Simulation summary

DFT (PBEsol) gives RuCoAl (Cmcm, orthorhombic) (+3% isotropic strain within the (001) plane) a magnetic moment per atom of 0.69 μ_B/atom.
PET-OMAD-S (machine-learned potential) gives W2TiRuO8 (Pm, monoclinic) a Voigt–Reuss–Hill shear modulus of 101.2 GPa and a Hill-averaged Young's modulus of 265.1 GPa.
r2SCAN meta-GGA gives SbInS2 (P-6m2, hexagonal) a calculated bandgap of 0.00 eV.
HSE06 hybrid DFT gives TiSi3O8 (I-42d, tetragonal) (ordered, space group I212121) (remark: doubtful: it includes the strain energy of another functional's geometry) a relative energy E_rel (reference: P-4m2 ordering) of -13.58 meV per atom.
DFT (PBEsol) predicts that Ba2LaAg5S6 (C2/m) has a calculated bandgap of 1.20 eV.
DFT (PBEsol) predicts that TiCrN2 (R-3m, rhombohedral) (under an applied pressure of 3 GPa) has a lattice parameter along the a axis of 2.970 Å, a lattice parameter c of 13.77 Å, a D_calc of 6.056 g/cc, a mean nearest-neighbour distance of 2.053 Å, a shortest N–X distance (X in the first shell) of 2.043 Å and a largest N–ligand distance in the first coordination shell of 2.084 Å.
In experiments on unstrained InTe (tetragonal TlSe-type, I4/mcm), the band gap is 0.4 eV (77 K, scanning tunnelling spectroscopy). HSE06@PBE gives InTe (R3m) (+2.4% biaxial strain in the (0001) plane) (remark: doubtful: the step to a band edge, which was taken from another method's bands, may not hold here) a calculated bandgap of 0.00 eV.
DFT (PBE) gives BiRuO3 (R3m, rhombohedral) a D_calc of 8.841 g/cc, a mean nearest-neighbour distance of 2.067 Å, a lattice parameter along the a axis of 5.781 Å, a lattice parameter c of 6.969 Å and a mean distance d_avg of the 6 nearest atoms from the Ru site of 2.053 Å.
PBE+D3(BJ) gives NbWV2Se8 (P3m1, trigonal) (under an applied pressure of 6 GPa) a mean atomic volume of 18.2 A^3/atom.
DFT (PBEsol) gives ordered Ge0.25Si0.75O2 (P2/m, monoclinic) a me* of 0.46 m₀.
SevenNet-0 (machine-learned potential) predicts that CeCdCuO4 (I4mm, tetragonal) (uniaxial strain ε = +1% along [110]) has a mean atomic volume of 12.9 A^3/atom.
HSE06@PBE predicts that Rb4PtPdF12 (R-3m, rhombohedral) (under an applied pressure of 1.5 GPa) has a calculated minimum direct energy gap of 3.752 eV.